First-principles data

Calculations on MnOBr (Pmmn) with PBEsol+DMFT yield a computed band gap of 0.31 eV.

Calculations on Ti₄InN₂S (P6̄m2) (+2.4% biaxial (112̄0) strain at constant perpendicular cell length) with r2SCAN meta-GGA yield a density of states within about 0.2 eV of the Fermi level of 0.566 states/eV per atom, an energy relative to the unstrained cell of 17.89 meV/atom and a mean in-plane stress, positive in tension of 8.424 GPa.

Calculations on Ta₅Mo₂ (C2/m) with HSE06 hybrid DFT yield a density of states within about 0.2 eV of the Fermi level of 0.681 states/eV per atom, a shear modulus (Hill average) of 88.60 GPa, a Young's modulus (Hill average) of 234.7 GPa, a Poisson's ratio (Hill average) of 0.325, a longitudinal speed of sound in a polycrystal of 4.753 km/s and a transverse speed of sound in a polycrystal of 2.423 km/s.

With r2SCAN meta-GGA, we obtain for LiLuPtGe (F4̄3m) (remark: without LO-TO splitting) a highest zone-center phonon frequency of 336 cm⁻¹.

With r2SCAN+D3(BJ), we obtain for C₁₄H₉I (Pnma) (at 6 GPa) a longest distance from H to its first shell of neighbours of 1.081 Å and a change in volume of -19.11 %.

Calculations on SrC₂ (P1̄) with PET-OMAD-S (machine-learned potential) yield a lowest optical phonon at the zone centre (negative if imaginary) of 210.2 cm⁻¹.

Calculations on GaB₂NP₂ (P3m1) (fixed GaB₂NAs₂ cell) with r2SCAN meta-GGA yield a mean distance to the nearest neighbour of 1.887 Å and a mean distance from the P site to its first shell of neighbours of 2.043 Å.

Calculations on Ti₂CoRuSi₂ (R3m) with r2SCAN meta-GGA (remark: doubtful: the cell is unstable against strain in DFT) yield an elastic constant C11 of 258.9 GPa, an elastic constant C12 of 116.1 GPa, an elastic constant C13 of 123.5 GPa, an elastic constant C33 of 181.3 GPa and an elastic constant C44 of -2643 GPa.

With r2SCAN meta-GGA, we obtain for SrMgCdSi₂ (P4₂/mmc) a bulk modulus of 59 GPa.

Calculations on Y₂CoIn₈ (P4/mmm) (fixed Sc₂CoIn₈ cell) with GGA-PBEsol yield a density of states within about 0.4 eV of the Fermi level of 0.389 states/eV per atom, a shear modulus (Hill average) of 46.53 GPa, a Young's modulus (Hill average) of 119.7 GPa, an elastic constant C11 of 159.0 GPa, an elastic constant C12 of 58.77 GPa and an elastic constant C13 of 61.45 GPa.

With revTPSS, we obtain for TaAgCu (P4/nmm) a density of states within about 0.2 eV of the Fermi level of 0.428 states/eV per atom.

Calculations on In₂SnI₄ (C2/m) with PET-OMat-S (machine-learned potential) yield a formation energy of -0.61 eV per atom.

With PET-OMat-S (machine-learned potential), we obtain for CsNa₂Au₃Sb₂ (R3̄m) a volume of 29.5 Å³ per atom.

With DFT-LDA, we obtain for RbI (R3m) a mean electron effective mass of 0.33 electron masses. In experiments on RbI (Fm-3m), the electron mass is 0.365 mₑ (the bare band mass, the polaron's being 0.72).

Calculations on Hf₃Zr₃PtSb₂ (P6̄2m) ((112̄0) in-plane biaxial strain of -0.5%) with r2SCAN meta-GGA yield a volume of 21.4 Å³ per atom.

With r2SCAN meta-GGA, we obtain for CdMgSTe (I4̄m2) (at 4 GPa) a volume of 22.1 Å³ per atom.